Calculated properties

| Formula | Symmetry | System | Functional | Remark | Result | measured |
|---|---|---|---|---|---|---|
| spinel MgSc2Te4 | - | at T = 300 K | r2SCAN+rVV10 | - | median phonon mean free path for heat conduction 83 nm; median speed of heat-carrying phonons 1.7 km s⁻¹; median relaxation time τ of the heat carriers 38 ps | - |
| H6Mg7O14Si2 | P63 | at T = 300 K | r²SCAN | - | median phonon mean free path for heat conduction 22 nm; median speed of heat-carrying phonons 4.6 km s⁻¹; median relaxation time τ of the heat carriers 4.9 ps | - |
| Al2S3 | Cc | at 600 K | r²SCAN | - | lattice contribution to the thermal conductivity 5.5 W/(m·K); isotopically pure lattice thermal conductivity 5.5 W/(m·K); phonon thermal conductivity for a grain size of 100 nm 3.8 W/(m·K); phonon thermal diffusivity 3.1 mm²/s; isochoric heat capacity Cv 1.81 MJ/(m³ K); specific-heat-weighted anharmonic phonon linewidth in percent of frequency 1.8 | - |
| ordered Mg0.25Zn0.75O | Cm | at T = 600 K | r²SCAN | - | a-axis lattice thermal conductivity of a single 100 nm grain 7.3 W/(m·K); lattice contribution to the thermal conductivity along b within one grain of size 100 nm 9.4 W/(m·K); κL along c in a single 100 nm grain 6.9 W/(m·K) | - |
| Nb9O25P | I-4 | n-type carriers | HSE06 + spin-orbit coupling | - | Seebeck coefficient (1e+18 cm⁻³ doping, 600 K) -712 uV/K; Seebeck coefficient (1e+19 cm⁻³ doping, 600 K) -514 uV/K; Seebeck coefficient (1e+20 cm⁻³ doping, 600 K) -316 uV/K; Seebeck coefficient (1e+21 cm⁻³ doping, 600 K) -122 uV/K | - |
| F15Hf3In | R-3c | at T = 600 K | r²SCAN | - | size of cubic forces relative to harmonic forces in per cent for classical thermal motion 23; four-phonon scattering as a percentage of all scattering of heat-carrying phonons 28; percentage of κ_lat carried by phonon coherences 50 | - |
| Al5Bi3O12 | Ia-3d | - | r²SCAN | - | V/N 12 Å³ per atom | - |
| orthorhombic CdCu2GeS4 | - | - | r²SCAN | signs depend on the cell's orientation | e15 component of the piezoelectric stress tensor -0.14 C/m2; e24 component of the piezoelectric stress tensor -0.10 C/m2; e31 component of the piezoelectric stress tensor -0.17 C/m2; e32 component of the piezoelectric stress tensor -0.20 C/m2; e33 component of the piezoelectric stress tensor 0.30 C/m2 | - |
| SnSr5Te6 | C2/m | - | r2SCAN+rVV10 | - | average second-order on-site IFC of Sr atoms 64 N/m; average second-order on-site IFC of Sn atoms 37 N/m; average second-order on-site IFC of Te atoms 64 N/m | - |
| AgBaGe2Mg | I-4m2 | - | r²SCAN | - | high-energy cut-off of the phonon spectrum 31 meV | - |
| Sr2TaO3N | Immm | - | r²SCAN | - | V/N 15 Å³ per atom | - |
| Al2SSe2 | Imm2 | - | r2SCAN and r2SCAN+rVV10 | signs depend on the cell's orientation | electronic contribution to the Pockels coefficient r51 1.30 pm/V; electronic contribution to the Pockels coefficient r23 -1.57 pm/V; electronic contribution to the Pockels coefficient r42 -1.60 pm/V; electronic contribution to the Pockels coefficient r13 1.24 pm/V; electronic contribution to the Pockels coefficient r33 0.51 pm/V | - |
| spinel In2MgS4 | - | p-type conduction | HSE06 + spin-orbit coupling | - | Seebeck coefficient (1e+18 cm⁻³ doping, 300 K) 756 uV/K; Seebeck coefficient (1e+19 cm⁻³ doping, 300 K) 559 uV/K; Seebeck coefficient (1e+20 cm⁻³ doping, 300 K) 365 uV/K; Seebeck coefficient (1e+21 cm⁻³ doping, 300 K) 184 uV/K | - |
| BaV3(BO3)4 | P1 | - | PBEsol+U | - | wavenumber ν̃ of the most intense IR line 1059 cm⁻¹; highest infrared intensity among the vibrational modes 3861 km/mol; total integrated IR intensity 26285 km/mol; highest polar longitudinal optical phonon frequency 1365 cm⁻¹ | - |
| CuPt-ordered GaAlAs2 | R3m | at 600 K | r²SCAN | - | median phonon mean free path for heat conduction 84 nm; median speed of heat-carrying phonons 2.7 km s⁻¹; median relaxation time τ of the heat carriers 29 ps | - |
| Mg2ZnO3 | P-3m1 | - | r²SCAN | - | Frohlich constant for electrons 1.69; polaron binding energy E_pol (electron) 133 meV; electron polaron effective mass 0.47 m0; hole polaron coupling constant (Froehlich alpha) 4.23; effective mass of the hole polaron 8.3 m0; ⟨ħω_LO⟩ 77 meV | - |
| Rb2SnAs2 | Ibam | - | r2SCAN+rVV10 | - | phonon cut-off frequency ν_max 237 cm⁻¹; mean phonon frequency 105 cm⁻¹; Debye temp. (from avg. phonon frequency) 201 K; largest gap in the phonon spectrum 19 cm⁻¹; vibrational energy at 0 K 19.5 meV atom⁻¹; specific isochoric heat capacity cv at T = 298 K 0.276 J g⁻¹ K⁻¹ | - |
| Fe2MgO6S2Sr4 | P-4m2 | at T = 600 K | r²SCAN | - | a-axis lattice thermal conductivity of a single 100 nm grain 2.6 W/(m·K); lattice contribution to the thermal conductivity along b within one grain of size 100 nm 2.6 W/(m·K); κL along c in a single 100 nm grain 1.0 W/(m·K) | - |
| KLaO3Pd | C2/m | p-type conduction | HSE06 + spin-orbit coupling | - | Seebeck coefficient (1e+18 cm⁻³ doping, 300 K) 733 uV/K; Seebeck coefficient (1e+19 cm⁻³ doping, 300 K) 535 uV/K; Seebeck coefficient (1e+20 cm⁻³ doping, 300 K) 339 uV/K; Seebeck coefficient (1e+21 cm⁻³ doping, 300 K) 159 uV/K | - |
| gamma-GeSe | - | at T = 300 K | r2SCAN+rVV10 | - | lattice contribution to the thermal conductivity 5.3 W/(m·K); isotopically pure lattice thermal conductivity 5.5 W/(m·K); phonon thermal conductivity for a grain size of 100 nm 3.8 W/(m·K); phonon thermal diffusivity 3.2 mm²/s; isochoric heat capacity Cv 1.67 MJ/(m³ K); specific-heat-weighted anharmonic phonon linewidth in percent of frequency 1.5 | GeSe (P63mc): thermal conductivity 2.3 W/(m K) (single crystal, doped, in the basal plane, 295 K, less the electrons' part, optothermal Raman) |
| Fe3AlSi2 | P4/mmm | - | r²SCAN | - | √⟨u²⟩ per Cartesian component for Fe at 298 K 0.053 Å; √⟨u²⟩ per Cartesian component for Al at 298 K 0.058 Å; √⟨u²⟩ per Cartesian component for Si at 298 K 0.059 Å | - |
| F7HfY | P21 | - | r²SCAN | - | high-frequency dielectric constant 2.19; ε_ion 5.24; index of refraction 1.48; birefringence Δn 0.011; reflectance R (hν < Eg) 0.038; electronic polarizability volume 9.39 Å³ per formula unit | - |
| ordered CdSe0.25S0.75 | R3m | - | r2SCAN+rVV10 | - | vibrational free energy at 50 K 29 meV atom⁻¹; vibrational free energy at 100 K 23 meV atom⁻¹; vibrational free energy at 200 K -1 meV atom⁻¹; vibrational free energy at 298 K -35 meV atom⁻¹; vibrational free energy at 600 K -184 meV atom⁻¹; vibrational free energy at 1000 K -440 meV atom⁻¹ | - |
| B4Ba2O11Sc2 | C2/c | - | r²SCAN | - | vibrational free energy at 50 K 94 meV atom⁻¹; vibrational free energy at 100 K 92 meV atom⁻¹; vibrational free energy at 200 K 83 meV atom⁻¹; vibrational free energy at 298 K 68 meV atom⁻¹; vibrational free energy at 600 K -10 meV atom⁻¹; vibrational free energy at 1000 K -164 meV atom⁻¹ | - |
| AgGeInSe4 | I-4 | - | r2SCAN+rVV10 and r2SCAN | - | longitudinal e_max 0.18 C/m2; maximum longitudinal piezoelectric strain coefficient 3.5 pC/N; largest shear piezoelectric strain coefficient 7.3 pC/N; magnitude of the hydrostatic piezoelectric coefficient dh 0.0 pC/N; longitudinal g_max 36.8 mV m/N; maximum thickness-mode electromechanical coupling coefficient k_t² 0.5 % | - |
| H4Mg2Ru | Cmcm | - | r²SCAN | - | calculated direct band gap 2.20 eV | - |
| α-As2Se3 | - | - | r2SCAN+rVV10 and r2SCAN | - | wavenumber of the most intense Raman band 250 cm⁻¹; area percentage of the strongest Raman peak 27; absolute Raman scattering efficiency of the strongest line 9700 ×10⁻⁹ per cm per sr; differential Raman cross section per unit volume summed over all lines 36000 ×10⁻⁹ per cm per sr; isotropic average of the electronic dielectric tensor 9.02 | As2Se3 (phase not stated): electronic permittivity 10.5 (along a, 300 K) |
| Ti2Cu3 | I4/mmm | - | r²SCAN | has imaginary modes; without LO-TO splitting | ω_max(Γ) 257 cm⁻¹ | - |
| LiB2N2H11 | P21/c | holes | HSE06 + spin-orbit coupling | - | maximum power factor per unit relaxation time (PF/τ) at 300 K 18 ×10¹⁰ W/(m K² s); maximum power factor per unit relaxation time (PF/τ) at 600 K 31 ×10¹⁰ W/(m K² s); maximum power factor per unit relaxation time (PF/τ) at 900 K 36 ×10¹⁰ W/(m K² s) | - |
| SrNi2O4 | P21/m | - | r2SCAN+U | - | average second-order on-site IFC of Sr atoms 127 N/m; average second-order on-site IFC of Ni atoms 388 N/m; average second-order on-site IFC of O atoms 199 N/m | - |
| Ca3N6W2 | I4/mmm | p-type conduction | r2SCAN + spin-orbit coupling | The undoped crystal's own electrons and holes change the coefficient by 10 μV/K or more up to 10²¹ per cm³ at 300 K, up to 10²¹ at 600 K and up to 10²¹ at 900 K, and the second set's often at heavier doping and lower temperature too. Those values hang on the overlap, and on giving electrons and holes the same relaxation time. r2SCAN can close a real gap. HSE06 gives these bands no gap | Seebeck coefficient (1e+18 cm⁻³ doping, 600 K) 5 uV/K; Seebeck coefficient (1e+19 cm⁻³ doping, 600 K) 5 uV/K; Seebeck coefficient (1e+20 cm⁻³ doping, 600 K) 5 uV/K; Seebeck coefficient (1e+21 cm⁻³ doping, 600 K) 8 uV/K | - |
| FeGe4P4 | P1 | - | r²SCAN | - | wavenumber of the most intense Raman band 419 cm⁻¹; area percentage of the strongest Raman peak 14; absolute Raman scattering efficiency of the strongest line 5500 ×10⁻⁹ per cm per sr; differential Raman cross section per unit volume summed over all lines 40000 ×10⁻⁹ per cm per sr; isotropic average of the electronic dielectric tensor 16.51 | - |